| Crystal | Space group | System | Method | Remark | Result | measured |
|---|---|---|---|---|---|---|
| t-HfO2 | - | - | r2SCAN | doubtful | hole mass (harmonic mean over directions) 1.267 m_e; shear modulus (Hill average) 64.43 GPa; Poisson's ratio (Hill average) 0.355 | HfO2 (P21/c): shear modulus 109.2 GPa (powder, sonic resonance at room temperature); HfO2 (phase not stated): Poisson's ratio 0.2 |
| Li2SbBiO6 | #146 | - | PET-OMAD-S+D3(BJ) (machine-learned potential) | - | volume 11.4 Å³/atom | - |
| SiGe | #166 | - | Tersoff (force field) | - | volume 21.3 Å³/atom | - |
| Cs2AgYI6 | #123 | - | PBEsol | - | energy of formation -1.37 eV/atom | - |
| In8P7As | Fmm2 | +2% biaxial strain in the (001) plane | GFN1-xTB (tight binding) | - | energy relative to the unstrained cell 4.734 meV/atom; mean in-plane stress, positive in tension 1.417 GPa | - |
| NbMo3S8 | #44 | (010) plane strained biaxially by +2.4% | PBE+D3(BJ) | doubtful | density of states within about 0.4 eV of the Fermi level 0.233 states/eV per atom | - |
| KBiTi2O6 | #123 | at the lattice parameters of KBiZr2O6 | PBEsol | doubtful | mean electron mass 0.80 m_e | - |
| Hf2Zr2N3 | R3m | - | PET-OMAD-S (machine-learned potential) | - | volume 13.2 Å³/atom | - |